Calculations on MgCdS2 (P3m1) (on the lattice of MgZnS2) with GW (G0W0@HSE06) yield a calculated bandgap energy of 4.09 eV.
Calculations on NiIn5 (P4/mmm) with r2SCAN yield a calculated bandgap energy of 0.00 eV.
With TPSSh, we obtain for Rb2CdPbTe4 (I-42m) a calculated bandgap energy of 0.70 eV.
With r2SCAN, we obtain for K2TaBr6 (Fm-3m) (in the unit cell of K2TaCl6) a calculated bandgap energy of 0.00 eV.
Calculations on CrVO4-type GaPO4 (in the unit cell of AlPO4) with DD-RSH-CAM yield a calculated bandgap energy of 7.93 eV. In experiments on unstrained GaPO4 (P3121), the band gap is 7.1 eV.
Calculations on Y4Ag2ZnGa (R-3m) with r2SCAN+rVV10 yield a calculated bandgap energy of 0.00 eV.
With evGW0@r2SCAN, we obtain for HfGeO4 (I-4m2) (in the unit cell of TiGeO4) a calculated bandgap energy of 6.71 eV.
With PBEsol, we obtain for BeZnTe2 (P-4m2) (+0.75% (001) biaxial strain) a calculated bandgap energy of 1.69 eV.
Calculations on CdTiTeO6 (P-31c) with DD-RSH-CAM yield a calculated bandgap energy of 5.16 eV.
With HSE06+D3(BJ), we obtain for V4S5Se2Te (P3m1) a calculated bandgap energy of 0.00 eV.
Calculations on CrPTe3 (C2/m) (+1% (001) biaxial strain) with LDA yield a calculated bandgap energy of 0.00 eV.
With MN15-L, we obtain for 1T-ZrTe2 (P-3m1) (uniaxial strain ∥ [1-100]: +1.6%, transverse dimensions constant) a calculated bandgap energy of 0.00 eV.
With PBEsol+DMFT, we obtain for YCr2Si2 (I4/mmm) (+2% biaxial strain in the (001) plane) a calculated bandgap energy of 0.00 eV.
With HSEsol, we obtain for Sn2ZrS4Te2 (P-3m1) (under 6 GPa) a calculated bandgap energy of 0.00 eV.
With r2SCAN, we obtain for Cd4ZnGaN2 (P-6m2) a calculated bandgap energy of 0.00 eV.
With AM05+SOC, we obtain for Pt2Fe5Pd3 (P2/m) a calculated bandgap energy of 0.00 eV.